According to PBE, cobalt arsenide (CoAs) (space group Pnma) ((001) biaxial strain, ε = -1.5%) has a lattice constant a of 5.186 Å, a unit cell dimension b of 3.442 Å, a c of 5.957 Å, a ρ_calc of 8.362 g/cm^3, a mean nearest-neighbour (NN) spacing of 2.309 Å and a smallest first-neighbour distance of arsenic of 2.309 Å. Experiment gives CoAs (Pnma) a = 5.286, b = 3.488, c = 5.867 Å (diffraction, on the paper's own axes). Experiment gives unstrained CoAs (orthorhombic, Pnma) a density of 8.22 g/cm³ (298 K).
According to r²SCAN, hcp Ni (space group P63/mmc) (at 4.5 GPa) has a mean density of states in a window of roughly ±0.2 eV centred on EF of 1.567 states/eV per atom, a spin polarization around the Fermi energy of -81.35 % and a maximum local spin moment of 0.771 μB. As measured, Ni (fcc, Fm-3m) at ambient pressure has an ordered moment of 0.6 μB (for Ni, 0 K, neutron diffraction).